Simulation summary

Pt2Si (space group I4/mmm), +2.4% biaxial strain in the (110) plane; PET-MAD-S 1.6 (machine-learned potential) (remark: doubtful); V/N: 15.8 Å³ per atom; vs measured: unstrained Pt2Si (I4/mmm): volume = 15.49 Å³/atom (diffraction)